Simulation summary

B27 titanium monosilicide (+1.5% [001] uniaxial strain, lateral dimensions fixed) was studied in PBE, where its average nearest-neighbor distance ⟨dNN⟩ equals 2.502 Å, its min. Si–1NN distance equals 2.416 Å and its distance from Si to its farthest first-shell neighbor equals 2.787 Å.
CuSnAl₄O₈ in C2/m, no. 12 was studied in PBE, where its electronic DOS in a window of about ±0.4 eV centered on the Fermi energy equals 0.182 states/eV per atom.
δ-niobium(III) nitride was studied in PBEsol, where its total density of states (TDOS) at EF equals 0.466 states/eV per atom, its G_VRH equals 149.3 GPa, its Young's modulus (Voigt–Reuss–Hill average) equals 390.0 GPa, its single-crystal elastic constant C11 equals 728.6 GPa, its single-crystal elastic constant C12 equals 139.5 GPa and its single-crystal elastic constant C44 equals 91.19 GPa. When NbN (Fm-3m) is measured, the shear modulus is 165 GPa (Voigt average of elastic constants measured by neutron scattering), the Young's modulus is 400 GPa (sound velocity), the C11 is 608 GPa (295 K, neutron scattering), the C12 is 134 GPa (295 K, neutron scattering) and the C44 is 117 GPa (295 K, neutron scattering).
Si₂P₂O in Cmc2₁, no. 36 ((001)-plane biaxial strain: -2%) was studied in MACE-MPA-0 (machine-learned potential), where its mean atomic volume equals 18.3 Å3/atom.
Within SevenNet-l3i5 (machine-learned potential), zinc-blende cadmium monosulfide in F4̄3m, no. 216 is found to have a mean atomic volume of 26.2 Å3/atom. When it is measured, the volume is 24.81 Å³/atom (diffraction).
GeSi₄C₅ in I4̄m2, no. 119 was studied in GFN1-xTB (tight binding) (remark: without LO-TO splitting), where its maximum zone-center phonon frequency (no LO-TO splitting) equals 754 cm-1.
Ga₂NCl in P3m1, no. 156 was studied in rVV10, where its mean atomic volume equals 20.0 Å3/atom.
A two-dimensional structure of germanium(II) sulfide (uniaxial strain εxx = -0.75%, x ∥ shortest lattice vector) was studied in HSE06@PBE, where its ionisation energy equals 5.59 eV.
LaRe3Si2 in P6/mmm (+1% biaxial strain in the (0001) plane) was studied in PBEsol, where its length of lattice vector a equals 5.490 Å, its unit cell dimension c equals 3.965 Å, its ρ_calc equals 12.09 g/cc, its average nearest-neighbor distance ⟨dNN⟩ equals 2.643 Å, its min. Si–1NN distance equals 2.538 Å and its distance from Si to its farthest first-shell neighbor equals 2.538 Å.
platinum dibismuthide in P3̄m1, no. 164 (starting from the P3̄m1 structure) was studied in SevenNet-l3i5 (machine-learned potential), where its total energy with respect to the Pa3̄ structure equals 31.98 meV/atom.
VO2 in I4/m (at 5 GPa) was studied in PBEsol, where its largest local magnetic moment (spin contribution) equals 1.004 Bohr magnetons.
Within PBE, MgScAlO4 in R3m is found to have a static dielectric constant ε0 of 13.5.
ZrAg in P4/mmm, no. 123 was studied in r2SCAN, where its mean atomic volume equals 19.6 Å3/atom. When ZrAg (P4/nmm) is measured, the volume is 19.85 Å³/atom (diffraction).
LaNdCrO4 in I4mm was studied in PBEsol, where its ρ_calc equals 6.858 g/cc, its average nearest-neighbor distance ⟨dNN⟩ equals 2.182 Å, its length of lattice vector a equals 3.967 Å, its unit cell dimension c equals 12.28 Å and its mean distance between the chromium site and the 4 closest atoms equals 1.983 Å.
Cr₂AlGaO₆ in R3, no. 146 was studied in PW91 (remark: not the ground state), where its largest local magnetic moment (spin contribution) equals 2.807 Bohr magnetons.
ilmenite nickel titanium trioxide in R3̄, no. 148 ((0001)-plane biaxial strain: -2.4%) was studied in PBE, where its length of lattice vector a equals 4.944 Å, its unit cell dimension c equals 14.13 Å, its ρ_calc equals 5.147 g/cc, its average nearest-neighbor distance ⟨dNN⟩ equals 1.898 Å, its min. O–1NN distance equals 1.866 Å and its distance from O to its farthest first-shell neighbor equals 2.112 Å. Experiment gives unstrained NiTiO3 (R-3) a = 5.03, c = 13.79 Å and a density of 5.097 g/cm³.